{"formula": "Bi2Pb3Sb4Te12", "case": "sheet", "xc": "DFT-PBE", "remark": "doubtful", "directional harmonic mean hole mass ⟨1/mh*⟩⁻¹ [m0]": 0.410}
{"formula": "HfO2", "case": "(100) film, about 7 Å thick", "xc": "DFT-PBE", "calculated Eg (direct) [eV]": 3.788}
{"formula": "xenotime-type lutetium phosphate", "experiment": "optical gap 8.6 eV (host exciton creation energy)", "xc": "PBE+D3", "calculated band gap Eg [eV]": 6.01}
{"formula": "tetragonal tungsten trioxide", "sg": "P4/nmm", "experiment": "volume 13.83 Å³/atom (diffraction)", "xc": "MACE-MPA-0 (machine-learned potential)", "volume [Å3/atom]": 14.5}